Simulation summary

## InMnO3 (space group P6_3cm)
r²SCAN results
largest spin moment on one atom: 3.680 μB
measured: ordered moment 3.25 μB (hexagonal manganite, for Mn, 1.5 K, neutron powder diffraction)

## Pt2Cu3 (space group R-3m), +2% biaxial strain parallel to (11-20)
PBEsol results
density of states within about 0.2 eV of the Fermi level: 0.496 states/eV per atom